MACE-MPA-0 (machine-learned potential) predicts that smithsonite (ZnCO$_3$) has an average volume per atom of 10 Å^3/atom. When it is measured, the volume is 9.39 Å³/atom (diffraction). r2SCAN+D4 gives an ultrathin sheet of Al$_2$SeS (remark: doubtful: it includes the strain energy of another functional's geometry) a heat of formation of -0.9 eV per atom. DFT (LDA) predicts that an ultrathin sheet of Cd$_2$AsI (two layers, parallel, I over As) (remark: doubtful) has a work function φ of 4.5 eV. DFT-PBE predicts that hexagonal TiMoSiGe (#187) (4 + 4 superlattice) has a N(E) within ~0.4 eV of E$_F$ of 0.620 states/eV per atom. HSE06@PBE gives trigonal CdHgZn$_2$S$_2$Se$_2$ (#156) (3 + 3 superlattice) a calculated energy band gap of 1.4 eV. DFT-PBE gives Pd2Fe2CoPtNi2 (Pmmm) (2 + 2 superlattice) an average volume per atom of 13 Å^3/atom. DFT-PBEsol predicts that rhombohedral Ti$_2$Ni$_2$SiGe (#160) (1 + 1 superlattice) has an electron effective mass m* of 0.86 m₀. DFT-PBEsol gives NbWMo2C2Si2 (P3m1) (2 + 2 superlattice) an average volume per atom of 13 Å^3/atom. r2SCAN+rVV10 gives SnGe3S2Se2 (Pm) a hole effective mass (harmonic mean over directions) of 0.395 m₀. DFT (LDA) predicts that an ultrathin sheet of PbI$_2$ (two layers, parallel, I over a deeper I) has a calculated direct gap E$_g$,dir of 2.228 eV. HSE06@PBE predicts that hexagonal InAlO$_3$ (#194) has a calculated energy band gap of 4.0 eV. DFT (LDA) predicts that TaWSe4 (P-6m2) (remark: doubtful: it includes the strain energy of another functional's geometry) has a heat of formation of -0.7 eV per atom. DFT-PBE predicts that an ultrathin sheet of PtS$_2$ (two layers, turned 180°, S over S) has an electron affinity (EA) of 4.7 eV. PBE0@PBE predicts that rhombohedral Cs$_2$CdPbF$_6$ (#166) (2 + 2 superlattice) has a calculated energy band gap of 5.2 eV. revPBE predicts that an ultrathin sheet of MgI$_2$ (remark: doubtful: it includes the strain energy of another functional's geometry) has a heat of formation of -1.1 eV per atom. DFT-PBE gives rhombohedral Cs2WBr3Cl3 (R-3m, rhombohedral) (2:2 superlattice) (remark: doubtful) a N(E) within ~0.4 eV of E$_F$ of 0.817 states/eV per atom. DFT-PBE gives monoclinic Sc$_2$TaNbAuAg (#8) (1 + 1 superlattice) a heat of formation of -0.1 eV per atom. HSE06@PBE predicts that trigonal WMoSe$_2$Te$_2$ (#156) has a calculated energy band gap of 1.0 eV. MACE-MPA-0 (machine-learned potential) gives rhombohedral Hg$_2$PbGeO$_6$ (#148) (1 + 1 superlattice) a θ$_D$ from elastic constants of 341.5 K. LAK gives orthorhombic TiGeSi (#22) (remark: doubtful: it includes the strain energy of another functional's geometry) a heat of formation of -0.3 eV per atom. DFT-PBEsol gives cubic perovskite AlLaO$_3$ a heat of formation of -3.4 eV per atom. Measurements on AlLaO3 (perovskite, R-3c) find a formation enthalpy of -1801.6 kJ/mol (298 K). DFT-r2SCAN gives tetragonal La$_2$ScAlO$_6$ (#123) (2 + 2 superlattice) an average volume per atom of 12 Å^3/atom. DFT (LDA) gives monoclinic TiNbRe$_2$ (#12) a N(E) within ~0.4 eV of E$_F$ of 0.638 states/eV per atom. DFT (LDA) gives an ultrathin sheet of BiSbSe$_2$Te (two layers, turned 180°, Se over Te) a calculated direct gap E$_g$,dir of 0.577 eV. DFT (LDA) predicts that rhombohedral Al$_2$InGaP$_2$As$_2$ (#160) (2 + 2 superlattice) has a hole effective mass (harmonic mean over directions) of 0.223 m₀. PBE+D3(BJ) predicts that an ultrathin sheet of MoS$_2$ (two layers, parallel, S over S) has a VBM depth below vacuum of 5.7 eV. PBE+D3(BJ) gives a sheet of WSTe (two layers, turned 180°, S over a hollow) (remark: doubtful) a VBM depth below vacuum of 3.2 eV. DFT-PBEsol gives Sr2BiTaO6 (Amm2) a density of 4.781 g cm⁻³, a mean nearest-neighbour distance of 2.028 Å, a unit cell dimension a of 7.686 Å, a length of lattice vector b of 6.110 Å, a c lattice constant of 9.780 Å and a mean Sr–neighbor distance (3 nearest neighbors) of 2.455 Å. DFT-PBEsol gives IrPtNi2GeSi3 (Pm) (2 + 2 superlattice) a density of 10.19 g cm⁻³, a mean nearest-neighbour distance of 2.343 Å, a unit cell dimension a of 5.888 Å, a length of lattice vector b of 3.408 Å, a c lattice constant of 10.74 Å and a β angle of the conventional unit cell of 90.16 deg. DFT-PBEsol gives orthorhombic KTlOSe (#25) an average volume per atom of 27 Å^3/atom. DFT-PBE gives rock-salt CsBr (Fm-3m) a heat of formation of -1.9 eV per atom. As measured, CsBr (Pm-3m) has a formation enthalpy of -405.8 kJ/mol (298 K). DFT-PBEsol predicts that monoclinic GaAlSbAs (#8) (2 + 2 superlattice) has a density of 4.725 g cm⁻³, a mean nearest-neighbour distance of 2.509 Å, a unit cell dimension a of 13.83 Å, a length of lattice vector b of 4.181 Å, a c lattice constant of 7.242 Å and a β angle of the conventional unit cell of 100.1 deg.